Computed values

* zinc-blende aluminium arsenide (F-43m): RPBE volume per atom 24.1 Å^3/atom [expt.: volume = 22.67 Å³/atom (diffraction)]
* GaInAsBi (P3m1): PET-OMat-S (machine-learned potential) volume per atom 31.6 Å^3/atom
* rhombohedral Al2Ti5C3 (R-3m): CHGNet 0.3.0 (machine-learned potential) volume per atom 13.2 Å^3/atom
* LiLaSb2O7 (I-4m2): DFT (r2SCAN) volume per atom 13.6 Å^3/atom